Comparing methods with experiment: band gap

Li2O (Fm-3m)
- calculated, HSE06: 6.65 eV
- calculated, GW (G0W0@LDA): 7.69 eV
- calculated, GW (G0W0@r2SCAN): 8.17 eV
- lab: 8.0 eV
- lab: 6.6 eV (optical gap, optical absorption)

LaCuOTe (P4/nmm)
- calculated, GW (G0W0@PBE): 2.41 eV
- calculated, GW (G0W0@HSE06): 2.46 eV
- calculated, GW (G0W0@r2SCAN): 2.43 eV
- lab: 2.31 eV (298 K, bulk sample)

Cu2ZnSiSe4 (Pmn21)
- calculated, HSE06+D3: 1.86 eV
- calculated, GGA-PBE: 0.37 eV
- calculated, LDA: 0.53 eV
- lab: 2.2 eV (orthorhombic, wurtzite-derived)
- lab: 2.15 eV (wurtz-stannite, indirect, E perpendicular to c, extrapolated to 0 K)

KNi2S2 (I4/mmm)
- calculated, LDA: 0.00 eV
- calculated, r²SCAN: 0.00 eV
- calculated, GGA-PBE: 0.00 eV
- lab: 0 eV (a metal, no gap)

permingeatite (Cu3SbSe4)
- calculated, GGA-PBE: 0.00 eV
- calculated, r²SCAN: 0.00 eV
- calculated, GGA-PBEsol: 0.00 eV
- lab: 0.31 eV (298 K)
- lab: 0.3 eV (direct, approximate)
- lab: 0.29 eV (roughly, a direct gap, at room temperature, by diffuse reflectance, on a polycrystal)
- lab: 0.32 eV

Pd16S7 (I-43m)
- calculated, GGA-PBEsol: 0.00 eV
- calculated, r²SCAN: 0.00 eV
- lab: 0 eV (cubic, a metal, no gap)

Y3Co (Pnma)
- calculated, GGA-PBEsol: 0.00 eV
- calculated, HSE06: 0.00 eV
- calculated, r²SCAN: 0.00 eV
- lab: 0 eV (a metal, no gap)

Nb3Se5Cl7 (P21/m)
- calculated, HSE06: 2.00 eV
- calculated, LDA: 0.73 eV
- calculated, r²SCAN: 1.34 eV
- lab: 1.49 eV (monoclinic, 300 K)

RbSn2Br5 (I4/mcm)
- calculated, GGA-PBE: 2.41 eV
- calculated, HSE06: 3.14 eV
- calculated, PBE0: 3.82 eV
- lab: 3.2 eV (optical gap, powder, optical spectroscopy)
- lab: 3.08 eV (powder, diffuse reflectance)

K2Cu2TiS4 (P42/mcm)
- calculated, r²SCAN: 1.83 eV
- calculated, HSE06: 2.62 eV
- calculated, GGA-PBE: 1.65 eV
- lab: 2.04 eV (optical absorption)

Sr2SnO4 (Cmce)
- calculated, r²SCAN: 3.67 eV
- calculated, GGA-PBEsol: 2.93 eV
- calculated, GW (G0W0@r2SCAN): 5.24 eV
- lab: 4.6 eV (optical gap, roughly, at an unstated temperature, by optical absorption)

YB2C2 (P4/mbm)
- calculated, GGA-PBEsol: 0.00 eV
- calculated, GGA-PBE: 0.00 eV
- calculated, LDA: 0.00 eV
- lab: 0 eV (a metal, no gap)

UFeGa5 (P4/mmm)
- calculated, r²SCAN: 0.00 eV
- calculated, PBEsol+SOC: 0.00 eV
- calculated, GGA-PBEsol: 0.00 eV
- lab: 0 eV (a metal, no gap)

Mg3As2 (Ia-3)
- calculated, r2SCAN+rVV10: 1.80 eV
- calculated, HSE06: 2.04 eV
- calculated, r²SCAN: 1.85 eV
- lab: 2.6 eV (cubic)

Ta5Ga2Sn (I4/mcm)
- calculated, r²SCAN: 0.00 eV
- lab: 0 eV (a metal, no gap)

UPtAl (P-62m)
- calculated, r²SCAN: 0.00 eV
- calculated, HSE06: 0.00 eV
- calculated, LDA: 0.00 eV
- lab: 0 eV (a metal, no gap)